Task: estimate the GGA-PBEsol result for monoclinic ordered Al0.5In0.5GaZnO4 (Pm, #6) (uniaxially strained by -1.5% along [100]).
Answer: CBM effective mass 0.22 m0

Task: estimate the GGA-PBEsol result for a 2D form of niobium dioxide (uniaxial strain εxx = +0.8%, x ∥ shortest lattice vector) (remark: doubtful: the cells may differ in a second way, such as a distortion that only some of them made, so their differences needn't come from the stated change).
Answer: density of electronic states g(E) within roughly 0.2 eV on either side of the Fermi level 0.678 states/eV per atom, strain energy -0.709 meV/atom and uniaxial stress as force per unit width (positive for tension) 0.715 N/m

Task: estimate the GFN1-xTB (tight binding) result for trigonal SnSi5C6 (P3m1, #156).
Answer: lowest optical phonon frequency at Γ (imaginary shown as negative) 79.39 cm^-1

Q: What does RPBE give for Sr2HfSnO6 (P4/mmm) (started as P4mm) (remark: doubtful: it includes the strain energy of another functional's geometry)?
A: The relative total energy (P4/mmm phase taken as zero) is -0.13 meV/atom.

Q: What does GGA-PBE give for orthorhombic FePtPdNi (Pmmm, #47) ((001) plane strained biaxially by +3%)?
A: The density of electronic states g(E) within roughly 0.2 eV on either side of the Fermi level is 0.904 states/eV per atom, the Fermi-surface average of vF is 2.841 10⁵ m/s, the electron spin polarization in an energy window around EF is -58.00 %, the largest single-site spin moment (m_max) is 3.212 Bohr magnetons, the strain energy is 16.75 meV/atom and the ⟨σ∥⟩ (tension positive) is 6.091 GPa.

Q: What does GGA-PBEsol give for a 2D form of ordered In0.5Ga0.5Se (-0.75% in-plane biaxial strain) (remark: doubtful)?
A: The VBM depth below vacuum is 5.80 eV.

Q: What does GGA-PBE give for rhombohedral Na2BiSbO6 (R3, #146) (+2% (0001) biaxial strain, out-of-plane dimension fixed)?
A: The theoretical lowest direct band-gap energy E_dir is 1.364 eV.

Task: estimate the SevenNet-0 (machine-learned potential) result for rhombohedral Al2B3N5 (R3m, #160) (uniaxially strained by -1.5% along [0001]).
Answer: cell volume per atom 7.7 Å³ per atom

Q: What does GGA-PBEsol give for orthorhombic WMo2 (Fmmm, #69) (remark: without LO-TO splitting)?
A: The highest optical phonon frequency at Γ is 241 cm^-1.

Q: What does r²SCAN give for monoclinic Sc5GaN6 (C2/m, #12)?
A: The theoretical lowest direct band-gap energy E_dir is 0.869 eV.

Task: estimate the GGA-PBE result for rhombohedral ordered In0.5Ga0.5P0.5Sb0.5 (R3m, #160) (uniaxially strained by -1.5% along [11-20]).
Answer: density of electronic states g(E) within roughly 0.2 eV on either side of the Fermi level 0.163 states/eV per atom, Fermi-surface average of vF 3.676 10⁵ m/s, strain energy 0.946 meV/atom and uniaxial stress (tension positive) -0.750 GPa

Q: What does GGA-PBEsol give for hexagonal CoCu (P-6m2, #187) ((11-20) plane strained biaxially by -2.4%)?
A: The density of electronic states g(E) within roughly 0.2 eV on either side of the Fermi level is 1.073 states/eV per atom, the Fermi-surface average of vF is 3.026 10⁵ m/s, the electron spin polarization in an energy window around EF is -67.21 %, the largest single-site spin moment (m_max) is 1.544 Bohr magnetons, the strain energy is 11.45 meV/atom and the ⟨σ∥⟩ (tension positive) is -6.618 GPa.

Q: What does GGA-PBE give for orthorhombic tantalum pentoxide (Pmmn, #59) ((001) plane strained biaxially by +0.5%)?
A: The a-axis length is 3.889 Å, the cell length b is 13.19 Å, the length of lattice vector c is 3.896 Å, the density is 7.343 g/cm^3, the average nearest-neighbor distance ⟨dNN⟩ is 1.935 Å and the smallest first-neighbour distance of tantalum is 1.900 Å.
Experimentally, unstrained Ta2O5 (rhombic) has a density of 8.2 g/cm³.

Q: What does r²SCAN give for trigonal lithium niobite (P3m1, #156) (remark: doubtful: it includes the strain energy of another functional's geometry)?
A: The energy per atom referenced to the P63/mmc atomic arrangement is 290.4 meV/atom.

Q: What does r²SCAN give for tetragonal ordered W0.5Mo0.5O3 (P4/mmm, #123) (remark: doubtful)?
A: The CBM effective mass is 0.24 m0.

Q: What does DFT-LDA give for a sheet of MoTe2 (-1% uniaxial strain in its plane, at right angles to a shortest lattice vector) (remark: doubtful)?
A: The density of electronic states g(E) within roughly 0.2 eV on either side of the Fermi level is 0.182 states/eV per atom.

Q: What does GGA-PBE give for orthorhombic Ru3NiCuAl3 (Amm2, #38) ((001) plane strained biaxially by +1%)?
A: The a-axis length is 3.045 Å, the cell length b is 8.445 Å, the length of lattice vector c is 8.250 Å, the density is 7.927 g/cm^3, the average nearest-neighbor distance ⟨dNN⟩ is 2.552 Å and the smallest first-neighbour distance of ruthenium is 2.563 Å.

Task: estimate the MACE-MPA-0 (machine-learned potential) result for Au3Ag3Sn2 (Amm2).
Answer: cell volume per atom 19.6 Å³ per atom

Task: estimate the GGA-PBE result for monoclinic iron metagermanate (C2/c, #15).
Answer: smallest first-neighbour distance of iron 1.949 Å and distance from Fe to its farthest first-shell neighbor 2.222 Å

Q: What does GGA-PBE give for monoclinic MgCd2 (C2/m, #12)?
A: The density of electronic states g(E) within roughly 0.2 eV on either side of the Fermi level is 0.281 states/eV per atom.

Task: estimate the GGA-PBE result for 1T-FeCl2 (P-3m1) (started as octahedral (1T)).
Answer: magnetic moment 1.33 μB per atom
Measurements on FeCl2 (R-3m) find a saturation moment per atom of 1.467 μB (single crystal, in a saturating field, 4.2 K, saturation magnetisation above the metamagnetic transition).

Q: What does GGA-PBE give for Ag2Co2AlGaO6 (Pmm2) (no spin)?
A: The a-axis length is 3.294 Å, the cell length b is 3.811 Å, the length of lattice vector c is 10.94 Å, the density is 6.366 g/cm^3 and the average nearest-neighbor distance ⟨dNN⟩ is 1.989 Å.

Q: What does GGA-PBE give for monoclinic ordered Cd0.75Zn0.25S0.5Se0.5 (Pm, #6) (uniaxially strained by -0.75% along [010])?
A: The cell volume per atom is 26.2 Å³ per atom.

Task: estimate the HSE result for a sheet of TiSnTeSSe2 (+1% biaxial strain in its plane) (remark: doubtful: the step to a band edge, which was taken from another method's bands, may not hold here).
Answer: conduction band minimum below the vacuum level 5.66 eV

Task: estimate the PET-OMat-S (machine-learned potential) result for CrFeNi2P2 (P-62m) (-1.5% biaxial strain in the (0001) plane).
Answer: strain energy 2.773 meV/atom and ⟨σ∥⟩ (tension positive) -3.400 GPa

Task: estimate the r²SCAN result for tetragonal cadmium gallate (I-4, #82).
Answer: elastic modulus C13 74.24 GPa, elastic modulus C33 80.91 GPa, elastic modulus C44 42.00 GPa, Poisson's ratio νH in the Hill approximation 0.353, polycrystalline longitudinal elastic wave velocity vl 4.808 km s⁻¹ and transverse elastic wave velocity in the polycrystal 2.294 km s⁻¹

Q: What does PET-MAD-S 1.6 (machine-learned potential) give for tetragonal ordered Hf0.5Zr0.5N (P4mm, #99) ((001) plane strained biaxially by -2%)?
A: The strain energy is 17.56 meV/atom and the ⟨σ∥⟩ (tension positive) is -12.47 GPa.

Q: What does SevenNet-0 (machine-learned potential) give for CuSn (P6/mmm) (+2.4% biaxial strain in the (0001) plane, other dimensions held)?
A: The strain energy is 11.60 meV/atom and the ⟨σ∥⟩ (tension positive) is 3.657 GPa.

Task: estimate the PET-OMat-S (machine-learned potential) result for monoclinic CdZn2Te3 (Cm, #8) (Cm-type order, 44% pairs of dissimilar atoms).
Answer: heat of formation -0.46 eV atom⁻¹

Task: estimate the PET-MAD-S 1.6 (machine-learned potential) result for orthorhombic InSbO2S2 (Cmmm, #65) (remark: without LO-TO splitting).
Answer: highest optical phonon frequency at Γ 628 cm^-1

Task: estimate the rev-vdW-DF2 result for B2 IrAl.
Answer: Poisson's ratio νH in the Hill approximation 0.328, polycrystalline longitudinal elastic wave velocity vl 5.198 km s⁻¹, transverse elastic wave velocity in the polycrystal 2.629 km s⁻¹ and ΘD (elastic) 367.8 K

Q: What does PBE+U give for hexagonal Rb3K3NiO4 (P6_3mc, #186)?
A: The largest single-site spin moment (m_max) is 1.770 Bohr magnetons.